Computed values

[DFT (r2SCAN)] MnCo5Ga2 (P4/mmm): volume = 11.6 Å^3/atom
[DFT (r2SCAN)] Hf3CoGe3 (C2/m), (20-1) facet, no spin: E_surf = 1.66 J/m^2
[r²SCAN+rVV10] Rb2TaNiSe4 (C2/c): volume = 30.0 Å^3/atom
[r²SCAN+rVV10] NaCuS2 (P21/c): B0 = 42 GPa
[HSE06 with spin-orbit coupling where it matters, at 300 K] Nd3GaO6 (Cmc21) (remark: without spin-orbit coupling): electron density-of-states effective mass (HSE06) = 0.47 m_e
[DFT (r2SCAN)] Fe2IrB2 (P4/mbm), (111) facet: E_surf = 2.25 J/m^2
[r²SCAN+rVV10] Hf2NbTe2 (I4/mmm): volume = 24.0 Å^3/atom
[r²SCAN+D4] BiAs (R3m): shear modulus G = 25 GPa, Young's modulus E = 63 GPa
[optB86b-vdW] Ta2Mo3 (I4/mmm): volume = 16.4 Å^3/atom
[DFT (r2SCAN)] fluorite-type CoSi2: volume = 12.5 Å^3/atom; vs measured: volume 12.87 Å³/atom (diffraction)
[DFT (r2SCAN)] Ti4SnSb (I4mm): formation energy from the elements = -0.45 eV/atom
[DFT (r2SCAN)] CaZn2As2 (P-3m1), neutral Zn vacancy, Zn-rich: formation energy E_f = 1.45 eV
[the study of a defect (r²SCAN, against HSE06's band edges)] AsIO5 (Cc), substitutional Cr on the As site: ΔHf of the defect at EF = E_VBM + Eg/2 in its most favorable growth limit = 0.37 eV
[r²SCAN+rVV10] Li2CdSn2 (I41/amd): volume = 22.3 Å^3/atom
[DFT (r2SCAN)] Ir6Sn5B2 (P-62m): total magnetic moment per atom = 0.00 Bohr magnetons per atom
[r²SCAN (on a learned potential's structures, which DFT didn't relax again where its forces were small, with any size correction from that potential's own relaxations)] ZnV2O6 (C2/m), ion: Cu, by: interstitial, directions: 1: diffusion barrier of interstitial copper along the most favourable path = 0.664 eV
[hybrid DFT (HSE06)] Ba15CaZr4Ti12O48 (R3m): volume = 13.3 Å^3/atom
[r²SCAN, harmonic] WRu2Be (Fm-3m), element: Be: r2SCAN-calculated lowest optical vibrational frequency at Γ (minus sign for imaginary modes) = 174 cm⁻¹, r2SCAN frequency of the highest-lying Γ phonon before the LO-TO correction = 355 cm⁻¹, lowest r2SCAN phonon frequency at zone-boundary points q = G/2 (negative if imaginary) = 104 cm⁻¹, r2SCAN imaginary soft-mode frequency (most negative value, 0 if none) = 0 cm⁻¹, maximum phonon frequency (r2SCAN) = 395 cm⁻¹, average phonon frequency ⟨ω⟩ calculated with r2SCAN = 231 cm⁻¹
[DFT (r2SCAN)] TlScS2 (P63/mmc): density ρ = 5.61 g/cm^3, signed distance to the hull of all other phases (positive above) = -21 meV/atom, E_coh per atom = 4.59 eV/atom
[DFT (r2SCAN)] KLi2BO3 (Pmmn): volume = 11.7 Å^3/atom; vs measured: KLi2BO3 (Pnma): volume 11.82 Å³/atom (diffraction)
[DFT (r2SCAN)] VCuAl2 (P4/mmm): formation energy from the elements = -0.31 eV/atom
[DFT (r2SCAN)] ErTa2N4 (Cmcm), neutral N vacancy, N-rich: formation energy E_f = 3.40 eV
[DFT (r2SCAN)] NaAlSe2 (I4/mcm), (100) facet (remark: on (100), next to Al and Se): E_ads(dissociated H2, adjacent fragments, r2SCAN) = 1.10 eV
[DFT (r2SCAN)] Zn4BeS5 (I-4), (120) facet: E_surf = 0.56 J/m^2